DFT results

1. Hg4SSe2Te (space group R3m), +1.5% biaxial strain in the (10-10) plane, other dimensions held: Stillinger-Weber (force field) energy relative to the unstrained cell 4.542 meV/atom, mean in-plane stress, positive in tension 1.658 GPa
2. Sb₂O₃ (space group #186): HSE06 volume 13.7 Å³ per atom [experimental value: Sb2O3 (Fd-3m): volume 17.17 Å³/atom (diffraction)]
3. PSeCl (space group #11): LDA volume 21.0 Å³ per atom
4. InGeP (space group Cm): PET-OMat-S (machine-learned potential) lowest optical phonon at the zone centre (negative if imaginary) 48.56 cm⁻¹
5. Al₃Ga₃P₄N₂ (space group #156): HSE06 elastic constant C33 247.4 GPa, elastic constant C44 52.04 GPa, Poisson's ratio (Hill average) 0.269, Vickers hardness (empirical estimate) 8.919 GPa, longitudinal speed of sound in a polycrystal 7.194 km/s, transverse speed of sound in a polycrystal 4.042 km/s
6. Ir₄FeLa₂Ge₃ (space group #115): r2SCAN (remark: not the ground state) elastic constant C13 126.9 GPa, elastic constant C33 228.4 GPa, elastic constant C44 61.80 GPa, largest spin moment on one atom 3.043 μB, Poisson's ratio (Hill average) 0.341, longitudinal speed of sound in a polycrystal 4.462 km/s
7. Ce₂BaO₄ (space group #63): MACE-MPA-0 (machine-learned potential) volume 17.5 Å³ per atom
8. PtIn₂ (space group #140): AM05 (remark: doubtful: it includes the strain energy of another functional's geometry) energy of formation -0.40 eV per atom
9. Pd₂CoFe (space group #156): v2-sregTM net moment 1.32 μB per atom
10. La2CrAlO6 (space group P4/mmm): r²SCAN+rVV10 (remark: not the ground state) volume 11.2 Å³ per atom
11. HgN6 (space group P21/c): HSE06+D3(BJ) theoretical band gap 3.63 eV
12. InB₃P₃As (space group #8): LAK theoretical band gap 0.35 eV